DFT results

Fe2Co2PtNi in Amm2, #38 (-1% biaxial strain in the (001) plane) was studied in DFT (PBE), where its a-axis lattice constant equals 2.858 Å, its unit-cell edge length b equals 5.596 Å, its length of lattice vector c equals 18.19 Å, its ρ_calc equals 11.04 g/cm³, its average nearest-neighbour interatomic distance equals 2.454 Å and its min. Pt–1NN distance equals 2.657 Å.

Within PBE+U, CaNi2V2O8 in R-3 is found to have an a-axis lattice constant of 5.057 Å and a length of lattice vector c of 20.93 Å.

GeSb2Se2Te2 in R3m (+2% uniaxial strain along [11-20]) was studied in rev-vdW-DF2, where its a-axis lattice constant equals 4.163 Å, its length of lattice vector c equals 39.63 Å, its ρ_calc equals 6.032 g/cm³, its average nearest-neighbour interatomic distance equals 2.872 Å, its min. Te–1NN distance equals 2.811 Å and its distance from tellurium to the furthest atom in its first coordination sphere equals 3.192 Å.

alpha-Fe (+4.5% biaxial strain in the (111) plane) was studied in DFT (PBEsol), where its a-axis lattice constant equals 2.849 Å, its ρ_calc equals 8.046 g/cm³, its average nearest-neighbour interatomic distance equals 2.358 Å, its min. Fe–1NN distance equals 2.358 Å, its distance from iron to the furthest atom in its first coordination sphere equals 2.502 Å and its (111) out-of-plane strain equals -2.233 %. In the lab, unstrained Fe (Im-3m) shows a density of 7870 kg/m³ (at STP). In the lab, unstrained Fe (bcc, Im-3m) shows a = 2.866 Å (polycrystal, 298 K, high-purity vacuum-melted iron).

Within DFT (PBE), Hg2AsCl in R3m, #160 is found to have an a-axis lattice constant of 4.545 Å, a length of lattice vector c of 21.68 Å, a ρ_calc of 6.569 g/cm³ and an average nearest-neighbour interatomic distance of 2.669 Å.

SnCdTe2 in P-6m2 (at 4 GPa) was studied in rev-vdW-DF2, where its a-axis lattice constant equals 4.228 Å, its length of lattice vector c equals 16.67 Å, its ρ_calc equals 6.258 g/cm³, its average nearest-neighbour interatomic distance equals 2.831 Å, its min. Sn–1NN distance equals 2.937 Å and its distance from tin to the furthest atom in its first coordination sphere equals 2.937 Å.

Ta3NbC4 in Pm-3m, #221 was studied in DFT (PBE), where its a-axis lattice constant equals 4.479 Å, its ρ_calc equals 12.64 g/cm³, its average nearest-neighbour interatomic distance equals 2.239 Å, its min. Ta–1NN distance equals 2.239 Å and its distance from tantalum to the furthest atom in its first coordination sphere equals 2.239 Å.

Within DFT (PBE), Cu6SnGe in Pmm2, #25 (+2% uniaxial strain along [001]) is found to have an a-axis lattice constant of 4.263 Å, a unit-cell edge length b of 5.482 Å, a length of lattice vector c of 4.763 Å, a ρ_calc of 8.544 g/cm³, an average nearest-neighbour interatomic distance of 2.626 Å and a min. Cu–1NN distance of 2.599 Å.

Within DFT (PBEsol), fcc In is found to have an a-axis lattice constant of 4.679 Å, a ρ_calc of 7.445 g/cm³ and an average nearest-neighbour interatomic distance of 3.308 Å. As measured, In (distorted fcc, I4/mmm) has a density of 7.3 g/cm³.

Na2Mn3RuO8 in P6_3mc, #186 was studied in PBE+U, where its a-axis lattice constant equals 6.180 Å and its length of lattice vector c equals 10.03 Å.

Within r2SCAN meta-GGA, ZrTi3Si3Ge in Pm, #6 (+3.6% biaxial strain in the (001) plane) is found to have an a-axis lattice constant of 5.307 Å, a unit-cell edge length b of 3.788 Å, a length of lattice vector c of 7.088 Å, a ρ_calc of 4.926 g/cm³, an average nearest-neighbour interatomic distance of 2.576 Å and a min. Ti–1NN distance of 2.597 Å.

Within DFT-LDA, Cu4O3 in I41/amd (+1.2% biaxial strain in the (001) plane) is found to have an a-axis lattice constant of 5.799 Å, a length of lattice vector c of 9.582 Å, a ρ_calc of 6.228 g/cm³, an average nearest-neighbour interatomic distance of 1.839 Å, a min. O–1NN distance of 1.808 Å and a distance from oxygen to the furthest atom in its first coordination sphere of 1.957 Å. Measurements on unstrained Cu4O3 (paramelaconite, tetragonal, I41/amd) find a = 5.84, c = 9.93 Å and a density of 6.04 g/cm³.

Within DFT (PBEsol), Sr2HfTiO6 in Pmm2, #25 (+1.2% biaxial strain in the (001) plane) is found to have an a-axis lattice constant of 4.059 Å, a unit-cell edge length b of 8.028 Å, a length of lattice vector c of 4.024 Å, a ρ_calc of 6.301 g/cm³, an average nearest-neighbour interatomic distance of 2.099 Å and a min. Ti–1NN distance of 1.844 Å.

In3AlN2Sb2 in Cmm2 (at 3 GPa) was studied in r2SCAN meta-GGA, where its a-axis lattice constant equals 6.669 Å, its unit-cell edge length b equals 8.499 Å, its length of lattice vector c equals 6.019 Å, its ρ_calc equals 6.260 g/cm³, its average nearest-neighbour interatomic distance equals 2.207 Å and its min. N–1NN distance equals 1.843 Å.

InGa2AlSe6 in R3, #146 (-1% uniaxial strain along [0001]) was studied in DFT (PBEsol), where its a-axis lattice constant equals 6.590 Å, its length of lattice vector c equals 17.51 Å, its ρ_calc equals 5.713 g/cm³, its average nearest-neighbour interatomic distance equals 2.547 Å, its min. Ga–1NN distance equals 2.541 Å and its distance from gallium to the furthest atom in its first coordination sphere equals 2.670 Å.

Within DFT (PBEsol), SrPb in Cmcm, #63 is found to have an a-axis lattice constant of 5.038 Å, a unit-cell edge length b of 12.19 Å, a length of lattice vector c of 4.612 Å, a ρ_calc of 6.913 g/cm³ and an average nearest-neighbour interatomic distance of 3.262 Å. Experimentally, it has a = 5.018, b = 12.23, c = 4.648 Å (on the paper's own axes).